Simulation summary

At the DFT (PBEsol) level, trigonal Mg₃Pb₃Se₂Te₄ [P3m1] shows a volume of 35.6 Å³/atom. According to MS0, trigonal PbZn₇O₈ [P3m1] has a hole mass (harmonic mean over directions) of 2.616 m_e. At the HSE06 hybrid DFT level, cubic Ir₃Pb₇ [Im3̄m] shows a calculated band gap of 0.00 eV. At the r2SCAN+rVV10 level, monoclinic Ta₂Nb₇ [C2/m] (under 8 GPa) shows a density of states within about 0.2 eV of the Fermi level of 1.300 states/eV per atom. According to DFT (PBEsol), trigonal zinc sulfide (ZnS) [P3m1] has a mean electron mass of 0.17 m_e. As measured, ZnS (phase not stated) has an electron mass of 0.28 m_e (300 K). According to r2SCAN meta-GGA, triclinic RbCrSnSe₄ [P1] (67% unlike-species pairs, P1 ordering) has a volume of 29.7 Å³/atom. At the r2SCAN meta-GGA level, trigonal Sr₂CdZnO₂S₂ [P3m1] shows a volume of 20.4 Å³/atom. At the DFT (PBEsol) level, monoclinic MnNi₂ [P2₁/m] shows a net moment of 0.00 μB/atom. According to SOGGA, hexagonal SrNiPdSi [P6̄m2] has a volume of 19.2 Å³/atom. According to HSE06 hybrid DFT, orthorhombic MgZn₃STe₃ [Amm2] (uniaxially strained by -2% along [100]) has a lattice constant a of 4.188 Å, a lattice constant b of 8.561 Å, a lattice constant c of 12.24 Å, a density of 4.809 g/cm³, a mean distance to the nearest neighbour of 2.552 Å and a shortest distance from Zn to its first shell of neighbours of 2.432 Å. According to r2SCAN meta-GGA, HfZrN2 [Pmmn] has a density of states within about 0.2 eV of the Fermi level of 0.296 states/eV per atom. At the AM05 level, AgGaTe2 [I-42d] shows a calculated band gap of 0.31 eV. Experiment gives it a band gap of 1.32 eV (chalcopyrite, 300 K). At the mTASK level, monoclinic AuPF₆ [C2/c] shows a mean electron mass of 1.34 m_e. According to r2SCAN+rVV10, alpha-nickel molybdate [C2/m] ((100)-plane biaxial strain: +0.8%) (remark: doubtful) has a hole mass (harmonic mean over directions) of 3.910 m_e. At the MACE-MPA-0 (machine-learned potential) level, tetragonal Cu₉Hg₂Ge [P4/mmm] shows an elastic constant C44 of 50.59 GPa, a Poisson's ratio (Hill average) of 0.355, a longitudinal speed of sound in a polycrystal of 3.947 km/s, a transverse speed of sound in a polycrystal of 1.871 km/s and an elastic Debye temperature of 261.1 K. At the r2SCAN+D3(BJ) level, trigonal AlInSi₂S₆ [P312] shows a hole mass (harmonic mean over directions) of 1.851 m_e, a shear modulus (Hill average) of 21.88 GPa, a Young's modulus (Hill average) of 55.42 GPa, an elastic constant C11 of 153.8 GPa and an elastic constant C12 of 43.82 GPa. At the r2SCAN meta-GGA level, RhCuPt3 [I4mm] shows a volume of 14.5 Å³/atom. At the DFT (PBEsol) level, trigonal TiVMo₂N₄ [P3m1] (in the ZrVMo₂N₄ lattice) shows a calculated band gap of 0.00 eV. At the r2SCAN meta-GGA level, rhombohedral Ag₃Cu₂NiSn₂ [R3m] shows an energy of formation of 0.09 eV/atom. At the DFT (PBEsol) level, monoclinic KMn₃O₆ [C2/m] shows a volume of 13.2 Å³/atom. At the MS2 level, Al3B3P4As2 [P3m1] shows a mean electron mass of 0.39 m_e. According to mBEEF, tetragonal SnSeS [P4/mbm] has a calculated band gap of 0.00 eV. As measured, SnSeS (alloy, P-3m1) has a band gap of 1.59 eV (nanostructure, diffuse reflectance). According to PET-MAD-S 1.6 (machine-learned potential), cubic lead polonide (PbPo) [F4̄3m] (remark: without LO-TO splitting) has a top optical phonon of 89 cm-1. According to revPBE0, trigonal In₆TeSe₂S₃ [P3m1] (uniaxially strained by -1% along [112̄0]) (remark: doubtful) has a calculated band gap of 1.33 eV.